DFT results

PBEsol predicts that Mg₄TiN₄ (space group No. 215) has a calculated band gap of 2.3 eV.

PBE predicts that Ti3Sb (space group Pm-3n) has a volume of 18 Å³ per atom. Experimentally, it has a volume of 17.76 Å³/atom (diffraction).

PBEsol predicts that Mg4H7F (space group Amm2) (-1.5% uniaxial strain along [010]) has an energy relative to the unstrained cell of 0.844 meV/atom and a uniaxial stress, positive in tension of -1.547 GPa.

PET-OMAD-S (machine-learned potential) gives α-WB (space group I41/amd) (-3% uniaxial strain along [001]) an energy relative to the unstrained cell of 12.15 meV/atom and a uniaxial stress, positive in tension of -13.02 GPa.

PET-OMat-S (machine-learned potential) gives GaAl₂N₂As (space group No. 156) an elastic constant C44 of 46.39 GPa.

PBEsol predicts that PtCo₃GeSi₃ (space group No. 146) (at a pressure of 7.5 GPa) has a volume of 11 Å³ per atom.

rVV10 gives Zn2SSe (space group P-4m2) a calculated band gap of 1.2 eV.

LAK predicts that YInAl₂N₄ (space group No. 160) has a hole mass (harmonic mean over directions) of 0.715 m_e.

LDA predicts that rhenium ditelluride (space group No. 160) has a density of states at the Fermi level of 0.787 states/eV per atom and a mean Fermi velocity of 2.554 10⁵ m/s.

PBEsol+D3(BJ) gives In₃GaSe₄ (space group No. 156) (remark: doubtful: the gap is so narrow that the bands may be inverted) a mean electron mass of 0.06 electron masses.

LDA gives NbW₃CrN₅ (space group No. 156) ((0001) in-plane biaxial strain of -1.5%) a net moment of 0.0 μB per atom.

rev-vdW-DF2 gives InBN₂ (space group No. 187) a volume of 12 Å³ per atom.

PBE+D3(BJ) predicts that tungsten disulfide (space group No. 194) (+4.5% [11̄00] uniaxial strain) has a calculated smallest direct gap of 1.577 eV. Measurements on unstrained WS2 (P63/mmc) find a smallest direct gap of 1.98 eV (300 K, A exciton transition energy, exciton binding not added).

r2SCAN gives CdSn₂ZnO₄ (space group No. 25) (remark: doubtful: it includes the strain energy of another functional's geometry) an energy of formation of -1.2 eV per atom.

PBEsol predicts that 4H-silicon carbide (space group No. 186) (starting from P63mc structure 1) has an energy relative to the R3m structure of -0.35 meV/atom.

PBE gives SrGaGeH (space group No. 156) a calculated smallest direct gap of 0.382 eV.